Computed values

BLYP predicts that BiGeLiSe3 in P3m1, #156 (33% unlike-species pairs, P3m1 ordering) has an average volume per atom of 27.3 Å³ per atom.

rVV10 gives C4H9NO2Se in P-1, #2 an average volume per atom of 9.0 Å³ per atom.

MACE-MPA-0+D3(BJ) (machine-learned potential) predicts that orthorhombic antimony sulfide (-0.75% equibiaxial strain in (100)) has an average volume per atom of 23.8 Å³ per atom. In the lab, unstrained Sb2S3 (Pnma) shows a volume of 24.36 Å³/atom (diffraction).

GGA-PBEsol gives AuIn2Ni2 in I4mm, #107 an average volume per atom of 16.6 Å³ per atom.

DFT-LDA gives TaW2 in Fd-3m, #227 an average volume per atom of 16.7 Å³ per atom.

r²SCAN gives Ca2Rh in Pnma, #62 an average volume per atom of 25.0 Å³ per atom.

rVV10 gives C6H4F8N2O6 in P-1, #2 (uniaxial strain ε = -1.5% along [100]) an average volume per atom of 10.4 Å³ per atom. When unstrained C6H4F8N2O6 (P-1) is measured, the volume is 11.69 Å³/atom (293 K, diffraction).

BEEF-vdW predicts that TlHCl2 in P21/m (remark: doubtful: it relaxed to a cell whose proportions differ from the given one's by over 8%) has an average volume per atom of 30.8 Å³ per atom.

HSEsol gives D022 TiAl3 in I4/mmm an average volume per atom of 15.4 Å³ per atom.

MS-PBEl predicts that AsB4N2P in P3m1, #156 has an average volume per atom of 9.4 Å³ per atom.

MACE-MPA-0 (machine-learned potential) gives BaHfO6Pb2 in F-43m, #216 an average volume per atom of 15.3 Å³ per atom.

r²SCAN predicts that CuF6Rh in P-31c, #163 has an average volume per atom of 11.2 Å³ per atom.

SevenNet-l3i5 (machine-learned potential) predicts that CGaTi2 in R3m, #160 has an average volume per atom of 13.7 Å³ per atom.

r²SCAN predicts that Bi4La5Sb in I4/m, #87 has an average volume per atom of 36.6 Å³ per atom.

MS1 predicts that SrAu3Ni2 in P6/mmm has an average volume per atom of 18.0 Å³ per atom.

rVV10 gives C3H9ISn in P21/m an average volume per atom of 13.2 Å³ per atom.

r2SCAN+D3(BJ) predicts that Cd2Ga3Zn3 in R32, #155 has an average volume per atom of 17.4 Å³ per atom.

r²SCAN gives C3Cr2Y2 in C2/m, #12 (+2% equibiaxial strain in (001)) an average volume per atom of 13.7 Å³ per atom.

r²SCAN predicts that NpSi3 in P4/mmm has an average volume per atom of 16.4 Å³ per atom.

MACE-MPA-0 (machine-learned potential) gives CaGa2Bi2 in P63/mmc an average volume per atom of 30.7 Å³ per atom.

PET-MAD-S 1.6 (machine-learned potential) predicts that Cd3SeTe2 in P-3m1, #164 has an average volume per atom of 26.4 Å³ per atom.

SevenNet-0 (machine-learned potential) gives C4Si3Ta in Amm2, #38 an average volume per atom of 11.4 Å³ per atom.

GGA-PBEsol predicts that MnMoVW in F-43m, #216 has an average volume per atom of 13.6 Å³ per atom.

SevenNet-l3i5 (machine-learned potential) gives Ba2HO3V in Immm, #71 an average volume per atom of 16.0 Å³ per atom.

GGA-PBEsol predicts that Ag2Au5V in I4/mmm, #139 has an average volume per atom of 16.6 Å³ per atom.

PET-OMAD-S (machine-learned potential) predicts that BCGa2Nb4 in P312, #149 has an average volume per atom of 14.5 Å³ per atom.

GGA-PBEsol predicts that Al2As2In3Sb3 in Cm, #8 (at 1.5 GPa) has an average volume per atom of 28.7 Å³ per atom.

GGA-PBEsol gives KBaAs in P-62m an average volume per atom of 33.8 Å³ per atom.

WC gives MgPb4SeTe4 in I4/mmm, #139 an average volume per atom of 31.7 Å³ per atom.

r2SCAN+rVV10 predicts that carbon oxysulfide (COS) in R3m, #160 has an average volume per atom of 19.8 Å³ per atom.

GGA-PBEsol predicts that IrMnRhTa in I-4m2, #119 has an average volume per atom of 14.2 Å³ per atom.

r2SCAN+D3(BJ) gives NbRe2S4Se2 in P3m1, #156 an average volume per atom of 20.0 Å³ per atom.